With r²SCAN, we obtain for CuPbSeF [P4/nmm] an average volume per atom of 18 Å³/atom.
Calculations on SnHgAg<sub>2</sub>Se<sub>4</sub> [Pmn2<sub>1</sub>] (under uniaxial strain of +2% in the [001] direction) with SOGGA yield an average volume per atom of 27 Å³/atom. In experiments on unstrained SnHgAg2Se4 (Pmn21), the volume is 27.13 Å³/atom (diffraction).
With PBEsol, we obtain for Cd<sub>2</sub>GeSiN<sub>4</sub> [I-42m] (biaxially strained by +3% in the (001) plane) an average volume per atom of 13 Å³/atom.
With MACE-MPA-0 (machine-learned potential), we obtain for MnB<sub>4</sub> (manganese tetraboride) [Pnnm] (under uniaxial strain of -0.75% in the [001] direction) an average volume per atom of 7 Å³/atom. Measurements on unstrained MnB4 (C2/m) find a volume of 7.33 Å³/atom (diffraction).
With PBEsol+D3(BJ), we obtain for C32H26N2O4 [P-1] an average volume per atom of 8 Å³/atom. As measured, C32H26N2O4 (P-1) has a volume of 8.84 Å³/atom (150 K, diffraction).
Calculations on C12H16CdN2O8 [C2/m] with rVV10 yield an average volume per atom of 10 Å³/atom. Experimentally, it has a volume of 9.86 Å³/atom (293 K, diffraction).
Calculations on filled skutterudite Os<sub>4</sub>CaSb<sub>12</sub> [Im-3] with PBEsol yield an average volume per atom of 24 Å³/atom.
Calculations on CdCu<sub>2</sub>SiS<sub>2</sub>Se<sub>2</sub> [C2] with PBEsol yield an average volume per atom of 20 Å³/atom.
With PET-MAD-S 1.6 (machine-learned potential), we obtain for CsBe4As3 [P4/mmm] (-1.5% uniaxial strain along [001]) an average volume per atom of 19 Å³/atom.
With SevenNet-0 (machine-learned potential), we obtain for Au2Mo2O7 [P-1] an average volume per atom of 16 Å³/atom.
Calculations on Sn<sub>2</sub>Cu<sub>2</sub>Y [P4/nmm] with HSE06 yield an average volume per atom of 20 Å³/atom.
With PET-OMat-S (machine-learned potential), we obtain for PdFe<sub>3</sub> [Pmmn] an average volume per atom of 13 Å³/atom. Measurements on PdFe3 (Pm-3m) find a volume of 13.91 Å³/atom (diffraction).
With r2SCAN+D3(BJ), we obtain for Sc<sub>2</sub>Y<sub>3</sub>SiTe<sub>5</sub> [C2/m] (biaxially strained by +0.8% in the (010) plane) an average volume per atom of 30 Å³/atom.
Calculations on Ga<sub>2</sub>CuTi<sub>6</sub> [P-62m] with MACE-MPA-0 (machine-learned potential) yield an average volume per atom of 16 Å³/atom.
With rev-vdW-DF2, we obtain for ordered GaTe<sub>0.5</sub>Se<sub>0.5</sub> [P-3m1] (P-3m1 atomic arrangement with 0% mixed pairs) an average volume per atom of 28 Å³/atom.
With PBEsol, we obtain for In<sub>3</sub>Pt<sub>7</sub> [C2/m] (under uniaxial strain of +1.6% in the [010] direction) an average volume per atom of 16 Å³/atom.
With HSE06, we obtain for rock-salt thallium chloride (biaxially strained by -2% in the (110) plane) an average volume per atom of 34 Å³/atom. Measurements on unstrained TlCl (Pm-3m) find a volume of 29.68 Å³/atom (diffraction).
Calculations on cubic niobium-tin (biaxially strained by +1% in the (001) plane) with MACE-MPA-0 (machine-learned potential) yield an average volume per atom of 19 Å³/atom. As measured, unstrained Nb3Sn (Pm-3n) has a volume of 18.49 Å³/atom (diffraction).
With SevenNet-l3i5 (machine-learned potential), we obtain for In<sub>2</sub>WOF<sub>5</sub> [I4mm] (under 12 GPa pressure) an average volume per atom of 14 Å³/atom.
Calculations on PrTeCl [P4/nmm] with SevenNet-0 (machine-learned potential) yield an average volume per atom of 28 Å³/atom.
Calculations on IrMn<sub>2</sub> [C2/m] (under 9 GPa pressure) with PBEsol yield an average volume per atom of 11 Å³/atom.
Calculations on Ba3ZrTi2O9 [Pmm2] (at 1.5 GPa) with PBEsol yield an average volume per atom of 13 Å³/atom.
With SevenNet-l3i5 (machine-learned potential), we obtain for Sc<sub>4</sub>AsSe<sub>3</sub> [Cmmm] (under uniaxial strain of -1.5% in the [010] direction) an average volume per atom of 20 Å³/atom.
Calculations on Zn<sub>2</sub>Ni<sub>4</sub>IrCoC<sub>2</sub> [I4/mmm] with r²SCAN yield an average volume per atom of 11 Å³/atom.
Calculations on atokite (SnPd<sub>3</sub>) (biaxially strained by +1.5% in the (111) plane) with LDA yield an average volume per atom of 16 Å³/atom. Experiment gives unstrained SnPd3 (Pm-3m) a volume of 15.61 Å³/atom (diffraction).
Calculations on RuLa<sub>2</sub>LiO<sub>6</sub> [C2/m] (biaxially strained by -3.6% in the (001) plane) with PBEsol yield an average volume per atom of 11 Å³/atom. Experimentally, unstrained RuLa2LiO6 (P21/c) has a volume of 12.20 Å³/atom (diffraction).
Calculations on γ-titanium aluminide (under uniaxial strain of -0.5% in the [001] direction) with r²SCAN yield an average volume per atom of 16 Å³/atom.
Calculations on ordered SnSe<sub>0.25</sub>S<sub>0.75</sub> [Pm] (biaxially strained by -1.2% in the (010) plane) with N12 yield an average volume per atom of 24 Å³/atom.
Calculations on AgBC<sub>4</sub>N<sub>4</sub> (silver tetracyanoborate) [P-43m] with PET-OMAD-S (machine-learned potential) yield an average volume per atom of 18 Å³/atom.
With PBEsol, we obtain for Hg<sub>2</sub>Cd<sub>2</sub>S<sub>3</sub>Se [Pm] (biaxially strained by -1.5% in the (010) plane) an average volume per atom of 26 Å³/atom.
Calculations on Ni<sub>6</sub>CrW [Pmm2] with SevenNet-0 (machine-learned potential) yield an average volume per atom of 11 Å³/atom.
Calculations on CoNi3Sn2 [P-3m1] with PBEsol yield an average volume per atom of 13 Å³/atom.